We ran rVV10 on o-C3Fe7 (space group Pnma) and found that its cell volume per atom is 9.2 Å^3/atom. When it is measured, the volume is 9.31 Å³/atom (diffraction).

When α-AgGaO2 (space group R-3m) is calculated with HSE06+D3, the cell volume per atom is 11.7 Å^3/atom. Measurements on AgGaO2 (Pna21) find a volume of 13.59 Å³/atom (293 K, diffraction).